Calculated properties

crystal & space group & functional & remark & volume [Å³ per atom] & observed \\
\hline
Ni & Fm$\bar{3}$m, no. 225 & PBE & - & 10.9 & volume 10.94 Å³/atom (293 K, diffraction) \\
Mg2ZnHgSeTe3 & Pm & PBEsol & - & 30.6 & - \\
LiYAlSi$_{2}$ & Imm2, no. 44 & PBE & - & 19.2 & - \\
HfTaO$_{4}$ & P4/mmm, no. 123 & SevenNet-l3i5 (machine-learned potential) & - & 10.8 & - \\
YNi$_{2}$B$_{2}$C & I4/mmm, no. 139 & PET-OMat-S (machine-learned potential) & - & 10.9 & - \\
Bi$_{3}$SbAsO$_{4}$Cl & P1, no. 1 & MACE-MPA-0 (machine-learned potential) & - & 19.6 & - \\
TaWMoSi$_{6}$ & Fmm2, no. 42 & r2SCAN & - & 13.8 & - \\
Hf3ZrO8 & P1 & MACE-MPA-0+D3(BJ) (machine-learned potential) & - & 11.2 & - \\
GeSi7 & C2/m & GFN1-xTB (tight binding) & - & 22.3 & - \\
Al$_{3}$InSb$_{4}$ & P$\bar{4}$3m, no. 215 & PBE & - & 31.7 & - \\
cubic perovskite CsSnBr$_{3}$ & - & r2SCAN & - & 39.9 & - \\
Sc$_{2}$TiSiO$_{7}$ & Cm, no. 8 & rigid-ion Morse (force field) & - & 12.5 & - \\
trigonal Se & P3$_{2}$21, no. 154 & PET-OMAD-S+D3(BJ) (machine-learned potential) & - & 22.4 & volume 27.26 Å³/atom (diffraction) \\
D023 TiAl$_{3}$ & - & MEAM (force field) & - & 16.4 & - \\
Li6VBr7Cl & I4mm & r2SCAN & - & 21.2 & - \\
RuGe & Pm$\bar{3}$m, no. 221 & r2SCAN & - & 13.7 & - \\
In$_{3}$Ga$_{5}$As$_{8}$ & Cm, no. 8 & PBE & - & 25.9 & - \\
alpha-PbO2-type GeO$_{2}$ & Pbcn, no. 60 & rigid-ion Morse (force field) & - & 9.3 & GeO2 (P42/mnm): volume 9.23 Å³/atom (diffraction) \\
TiBiFeRuO$_{6}$ & R3, no. 146 & PBEsol & - & 11.4 & - \\
CoNiAs2 & Pnnm & PBEsol & - & 13.7 & - \\
cubic CaTiO$_{3}$ & Pm$\bar{3}$m, no. 221 & optB88-vdW & - & 11.6 & CaTiO3 (Pnma): volume 11.18 Å³/atom (diffraction) \\
Ge$_{2}$Sb$_{2}$Te$_{5}$ & Cm, no. 8 & r2SCAN & doubtful: the k-mesh, or the interpolation on it, may be too coarse & 32.1 & - \\
TaNbC & P3m1, no. 156 & MACE-MPA-0 (machine-learned potential) & - & 13.9 & - \\
KScSTe & R3m, no. 160 & PET-OMat-S (machine-learned potential) & - & 27.8 & - \\